DFT results

Formula; Symmetry; System; expt.; Theory; Result
TlYTe₄; P4/nbm; (001) slab; -; DFT (r2SCAN); ionization energy 3.42 eV
InVO₂(SeO₃)₂; Pm; -; volume 13.89 Å³/atom (200 K, diffraction); r²SCAN+rVV10; atomic volume 13.6 A^3/atom
ordered Na₀.₅Li₀.₅GaSi₂O₆; C2; -; -; hybrid DFT (HSE06); "calculated E_g^dir 6.58 eV; calculated SOC-corrected band gap 6.44 eV; crystal density 3.79 g/cm^3; energy relative to competing phases 29 meV/atom"
CaO₃; Aea2; -; -; DFT (r2SCAN); calculated E_P at the smallest direct gap 0.00 eV
Mn₃CoSi; P2₁3; -; -; r²SCAN, with independent particles; "film k at 365 nm 2.88; n (film, λ = 365 nm) 2.53"
Li₂SnS₃; Cc; -; -; DFT (r2SCAN); K_0 33 GPa
Pb₂V₃O₉; Cc; gap: own, wavelength: 589, thickness: 100; -; r²SCAN+U with independent particles and r²SCAN+U's gap, at long wavelengths; "static refractive index in the independent-particle approximation 2.39; independent-particle birefringence Δn in the long-wavelength limit 0.048"
Tl₃MnO₆; R3̄; -; -; DFT (r2SCAN); atomic volume 13.6 A^3/atom
AgZn₃GaS₅; C222₁; -; -; hybrid DFT (HSE06); "calculated E_g^dir 2.66 eV; crystal density 4.30 g/cm^3; energy relative to competing phases 13 meV/atom"
CaB₂O₄ (calcium metaborate); Pbcn; -; formation enthalpy -2031 kJ/mol, or -3.0071 eV/atom (298 K); DFT (r2SCAN); formation energy -2.91 eV atom⁻¹
Hf₃SiC; Cmcm; -; -; DFT (r2SCAN); atomic volume 16.4 A^3/atom
IrVO₅; C2/c; -; -; r²SCANh; "calculated E_g^dir 1.02 eV; crystal density 5.88 g/cm^3; energy relative to competing phases 83 meV/atom"
telluronevskite (Bi₃TeSe₂); P3̄m1; -; -; hybrid DFT (HSE06); calculated energy gap 0.00 eV
full-Heusler Co₂MnAl; -; -; -; r²SCAN, from the optical spectrum; conduction-electron plasma energy 2.31 eV
La₃PbC; Pm3̄m; (211) slab; -; DFT (r2SCAN); surface energy σ 0.91 J/m2
orthorhombic PdS2; Pbca; temperature: 300, mass of: S, mass: 79.0; -; Boltzmann equation in r²SCAN+rVV10, with S's mass set to 79; "relative coherence contribution to the lattice thermal conductivity at room temperature (BTE, r2SCAN, one element's mass changed) 0.52 %; relative weight of four-phonon processes in the scattering of heat-conducting phonons at room temperature after changing the mass of one atomic species (r2SCAN Boltzmann transport) 8.2 %; phonon mean free path at 50% cumulative lattice thermal conductivity at room temperature (BTE, r2SCAN, one element's mass changed) 58.7 nm; κ_ph,a (300 K, r2SCAN BTE, modified mass for one atomic species) 21.29 W/m-K; b-axis lattice thermal conductivity at room temperature (BTE, r2SCAN) with the atomic mass of one element changed 26.09 W/m-K; c-axis lattice thermal conductivity at room temperature from the Boltzmann transport equation in r2SCAN with the atomic mass of one element altered 1.70 W/m-K"
AgMgGaSe₃; Cm; -; -; r²SCAN, of the electrons alone, at long wavelengths; "n_max − n_min 0.061; refractive index 2.511"
ZnIn₃AsSe₄; P1; -; -; r²SCAN+rVV10; formation energy -0.65 eV atom⁻¹
ordered Mg₀.₅Cd₀.₅Te; P4̄m2; -; -; strained cells' levels (r²SCAN, without spin-orbit coupling); deformation potential E_def of the valence band 2.0 eV
BaAu₂GeS₄; I222; (010) slab; -; r²SCAN+rVV10; ionization energy 5.88 eV
MnCo3Ge2; Pmma; -; -; DFT (r2SCAN); magnetic moment per atom 0.51 μB per atom
Sr2FeTaO6; P21/c; -; -; Boltzmann equation in r²SCAN+U; "off-diagonal share of the phonon thermal conductivity at room temperature in an r2SCAN+U BTE calculation 20.71 %; r2SCAN+U average phonon linewidth-to-frequency ratio at room temperature 3.3 %"
braunite Mn₇SiO₁₂; -; -; -; r²SCAN+U; "thermal-conductivity-weighted median phonon mean free path Λ_50 at room temperature (Boltzmann transport, r2SCAN with Hubbard U) 25.9 nm; four-phonon contribution to the total scattering rate of heat-carrying phonons at room temperature (BTE, r2SCAN+U) 10.0 %"
Zr₂NiGe₂; C2/m; (001) slab, spin polarisation off; -; DFT (r2SCAN); WF 4.59 eV